First-principles data

[PBE] cadmium sulfide CdS (space group #194): computed lowest direct band-gap energy E_dir = 0.618 eV; vs observed: CdS (P63mc): band gap = 2.53 eV (298 K)
[PBE] platinum iridium nickel silicide Pt2IrNiSi4 (space group #6), ε_[001] = -1.5%, uniaxial: average volume per atom = 14.3 A^3/atom
[r2SCAN] niobium chromium aluminum carbide NbCrAlC (space group #187), (11-20) biaxial strain, ε = +1.6%: average volume per atom = 13.1 A^3/atom
[LDA] molybdenum aluminum sulfide Mo4AlS8 (space group #216) (remark: doubtful: the smearing may have much effect on the result): largest on-site spin moment = 0.000 μ_B
[PBEsol] scandium gallium aluminum nitride ScGa2AlN4 (space group #111): computed lowest direct band-gap energy E_dir = 2.886 eV
[PBEsol] intermetallic ErZn (space group #221), lattice fixed to that of LaZn: mean density of states in a window of roughly ±0.2 eV centred on EF = 2.829 states/eV per atom, average electron speed at the Fermi level = 1.199 10⁵ m/s, spin polarisation near the Fermi level = -75.94 %, largest on-site spin moment = 2.416 μ_B
[EAM (force field)] fluorite-type Al2Cu (space group #225), (111) biaxial strain, ε = +1%: average volume per atom = 15.3 A^3/atom; vs observed: unstrained Al2Cu (I4/mcm): volume = 14.96 Å³/atom (diffraction)
[PBEsol] face-centered cubic Sc: bulk modulus = 54 GPa; vs observed: Sc (α, close-packed hexagonal, P63/mmc): bulk modulus = 56.6 GPa (300 K)